DFT results

| crystal | symmetry | system | lab value | method | remark | result |
|---|---|---|---|---|---|---|
| chalcopyrite silver gallium selenide | - | - | band gap = 1.79 eV | GW (G0W0 from HSE06) | - | calculated minimum direct energy gap 1.688 eV |
| SrSbBiO<sub>6</sub> | P312, no. 149 | - | - | DFT-HSE06 | - | calculated minimum direct energy gap 3.444 eV |
| SrMgAgBi intermetallic | F-43m, no. 216 | - | - | DFT-HSE06 | doubtful: it includes the strain energy of another functional's geometry | E<sub>form</sub> -0.36 eV atom⁻¹ |
| LiNbO<sub>2</sub> (lithium niobite) | P6<sub>3</sub>/mmc, no. 194 | (11-20) biaxial strain, ε = +0.8% | unstrained LiNbO2 (P63/mmc): volume = 9.66 Å³/atom (diffraction) | PET-OMat-S (machine-learned potential) | - | cell volume per atom 10.0 Å³ per atom |
| Ti2AgAl3 | Cmmm | -1.5% biaxial strain in the (010) plane | - | DFT-r2SCAN | - | cell volume per atom 15.7 Å³ per atom |
| irarsite (IrAsS) | P2<sub>1</sub>3, no. 198 | - | - | WC | - | calculated energy band gap 1.56 eV |
| zirconium titanium boride ZrTi<sub>2</sub>B<sub>6</sub> | R-3m, no. 166 | - | - | DFT-HSE06 | - | elastic stiffness c44 269.9 GPa; Poisson's ratio (Voigt–Reuss–Hill average) 0.122; longitudinal acoustic velocity (polycrystalline average) 10.94 km s⁻¹; speed of sound (shear waves, polycrystal) 7.179 km s⁻¹; Debye temperature from elastic wave velocities 1124 K |
| SrAgF4 | I4/mcm | - | - | vdW-DF-cx | doubtful: it includes the strain energy of another functional's geometry | E<sub>form</sub> -2.58 eV atom⁻¹ |
| magnesium zinc selenide Mg<sub>4</sub>ZnSe<sub>5</sub> | I-4m2, no. 119 | - | - | DFT-HSE06 | - | calculated minimum direct energy gap 3.275 eV |
| BeCd2O3 | Imm2 | -2.4% biaxial strain in the (001) plane | - | MS1 | - | cell volume per atom 12.4 Å³ per atom |
| zeta′-Au<sub>5</sub>Sn | - | - | - | HSE12 | without LO-TO splitting | top zone-centre optical mode 131 cm⁻¹ |
| zirconium titanium carbide ZrTi<sub>3</sub>C<sub>4</sub> | Pmmm, no. 47 | - | - | HSEsol | - | cell volume per atom 10.6 Å³ per atom |